Computed values

crystal & symmetry & system & method & remark & result & lab value \\
\hline
rhombohedral CdZn3S3Se & R3m, rhombohedral & [0001]–[11-20] shear strain: +1.5% & DFT (PBEsol) & - & E_strain 0.338 meV per atom; stress in shear 0.339 GPa & - \\
cubic ScAgZnAl & F-43m, cubic & constrained to the ScCuZnAl lattice & DFT (PBEsol) & without LO-TO splitting & highest optical phonon frequency at Γ 289 cm-1 & - \\
tetragonal BeCdSi2P4 & I-4, tetragonal & constrained to the BeZnSi2P4 lattice & HSE06 hybrid DFT & - & computed Eg 1.90 eV & - \\
hexagonal Ba3La & P-6m2, hexagonal & - & HSE06 hybrid DFT & - & DOS within ~0.2 eV of EF 1.341 states/eV per atom; average Fermi velocity 2.061 10⁵ m/s & - \\
rhombohedral CsIrTe2 & R-3m, rhombohedral & - & DFT (PBEsol) & without LO-TO splitting & highest optical phonon frequency at Γ 177 cm-1 & - \\
rhombohedral Pd2CuSn4 & R-3m, rhombohedral & - & WC & - & mean atomic volume 20.9 Å³/atom & - \\
monoclinic Ta2VCN2 & Pm, monoclinic & - & HSE03+SOC & - & DOS within ~0.2 eV of EF 0.217 states/eV per atom & - \\
cubic BaSrGa4O8 & F-43m, cubic & - & SevenNet-l3i5 (machine-learned potential) & - & bulk modulus B 129 GPa & - \\
tetragonal Al4NAs2Sb & I-42m, tetragonal & pressure: 0.5 GPa & rev-vdW-DF2 & - & computed Eg 0.79 eV & - \\
tetragonal ScZr2HgN & P4/mmm, tetragonal & - & DFT-LDA & - & DOS within ~0.2 eV of EF 0.563 states/eV per atom; isotropic shear modulus μ (Hill approximation) 85.08 GPa; E_VRH 216.2 GPa; elastic stiffness coefficient c11 309.7 GPa; elastic stiffness coefficient c12 102.0 GPa; elastic stiffness coefficient c13 81.99 GPa & - \\
Hf8CuRuRh2 & I4/mmm & - & PET-MAD-S 1.6 (machine-learned potential) & without LO-TO splitting & highest optical phonon frequency at Γ 168 cm-1 & - \\
rhombohedral ZrS2 (zirconium(IV) sulfide) & R-3m, rhombohedral & (0001) plane strained biaxially by -0.5% & HSE06+D3(BJ) & - & computed Eg 1.42 eV & unstrained ZrS2 (1T, P-3m1): band gap 1.7 eV \\